Calculated properties

Pt3Cd3Sn2 (space group Pm), (001)-plane biaxial strain: -1%; GGA-PBEsol; length of lattice vector a: 5.646 Å; cell length b: 4.277 Å; cell parameter along the c axis: 6.343 Å; ρ: 12.59 g/cm3; average nearest-neighbor distance ⟨dNN⟩: 2.706 Å; minimum first-shell coordination distance d_min of Pt: 2.633 Å
LaCrO3 (space group R-3c); GGA-PBEsol; length of lattice vector a: 5.478 Å; cell parameter along the c axis: 13.12 Å; ρ: 6.981 g/cm3; average nearest-neighbor distance ⟨dNN⟩: 2.043 Å; minimum first-shell coordination distance d_min of La: 2.417 Å; first-shell La bond distance (max.): 2.718 Å; vs observed: a = 5.53, c = 13.354 Å (diffraction); LaCrO3 (perovskite, Pnma): density 6.74 g/cm³
tetragonal SnP; GGA-PBE; length of lattice vector a: 3.863 Å; cell parameter along the c axis: 6.067 Å; ρ: 5.491 g/cm3; average nearest-neighbor distance ⟨dNN⟩: 2.634 Å; minimum pair distance r_min around Sn sites: 2.634 Å; vs observed: a = 3.831, c = 5.963 Å (GeP type, tetragonal, high-pressure phase quenched to ambient, powder X-ray diffraction), density 5.68 g/cm³ (GeP type, tetragonal, high-pressure phase quenched to ambient, powder X-ray diffraction)
HfZr2N3 (space group P2/m), (001)-plane biaxial strain: -1.5%; GGA-PBE; length of lattice vector a: 5.530 Å; cell length b: 3.185 Å; cell parameter along the c axis: 8.043 Å; ρ: 9.449 g/cm3; average nearest-neighbor distance ⟨dNN⟩: 2.262 Å; minimum first-shell coordination distance d_min of N: 2.243 Å
AuInSSe (space group Pmm2); PBE+D3(BJ); length of lattice vector a: 4.204 Å; cell length b: 4.270 Å; cell parameter along the c axis: 4.992 Å; ρ: 7.836 g/cm3; average nearest-neighbor distance ⟨dNN⟩: 2.642 Å
ZrPtS2Se2, 2D sheet; r²SCAN; length of lattice vector a: 3.675 Å; cell length b: 6.105 Å; average nearest-neighbor distance ⟨dNN⟩: 2.470 Å; thickness t measured between outermost atomic centres: 3.188 Å; minimum first-shell coordination distance d_min of S: 2.419 Å; first-shell S bond distance (max.): 2.584 Å
MgPbSSe (space group R3m); GGA-PBE; length of lattice vector a: 4.036 Å; cell parameter along the c axis: 20.30 Å; ρ: 5.961 g/cm3; average nearest-neighbor distance ⟨dNN⟩: 2.796 Å; minimum first-shell coordination distance d_min of Se: 2.815 Å; first-shell Se bond distance (max.): 3.034 Å
CoAg (space group Cmmm); GGA-PBE; length of lattice vector a: 2.815 Å; cell length b: 4.524 Å; cell parameter along the c axis: 4.631 Å; ρ: 9.394 g/cm3; average nearest-neighbor distance ⟨dNN⟩: 2.664 Å; minimum pair distance r_min around Ag sites: 2.664 Å
rutile SnO2 (space group P42/mnm), +1.5% uniaxial strain along [001]; GGA-PBE; length of lattice vector a: 4.806 Å; cell parameter along the c axis: 3.291 Å; ρ: 6.585 g/cm3; average nearest-neighbor distance ⟨dNN⟩: 2.086 Å; minimum first-shell coordination distance d_min of O: 2.086 Å; first-shell O bond distance (max.): 2.105 Å; vs observed: unstrained SnO2 (P42/mnm): a = 4.72, c = 3.17 Å; unstrained SnO2 (tetragonal, P42/mnm): density 6950 kg/m³, or 6.95 g/cm³ (293 K)
C-type La2O3; GGA-PBE; length of lattice vector a: 11.40 Å; ρ: 5.841 g/cm3; average nearest-neighbor distance ⟨dNN⟩: 2.426 Å; minimum pair distance r_min around La sites: 2.423 Å; vs observed: a = 11.329 Å (cubic, powder, 298 K, minority phase in V-Fe-Ti-Cr-La alloy, 3 at% La, XRD Rietveld refinement), density 5.898 g/cm³ (cubic)
CdHgZnS3 (space group P3m1), +2% biaxial strain in the (0001) plane; GGA-PBE; length of lattice vector a: 4.170 Å; cell parameter along the c axis: 9.943 Å; ρ: 5.263 g/cm3; average nearest-neighbor distance ⟨dNN⟩: 2.482 Å; minimum first-shell coordination distance d_min of Zn: 2.347 Å; first-shell Zn bond distance (max.): 2.492 Å
Pt2NCl (space group P-4m2), (001)-plane biaxial strain: -1.6%; GGA-PBEsol; length of lattice vector a: 2.989 Å; cell parameter along the c axis: 6.617 Å; ρ: 12.35 g/cm3; average nearest-neighbor distance ⟨dNN⟩: 2.119 Å; minimum first-shell coordination distance d_min of N: 1.999 Å; first-shell N bond distance (max.): 1.999 Å